Calculated properties

compound & symmetry & method & remark & volume [Å³ per atom] & experiment \\
\hline
B2 CuSc & - & PET-MAD-S 1.6 (machine-learned potential) & - & 17.1 & volume 17.26 Å³/atom (diffraction) \\
NiFeMn$_2$ & P4mm, tetragonal & PBEsol & doubtful & 10.5 & - \\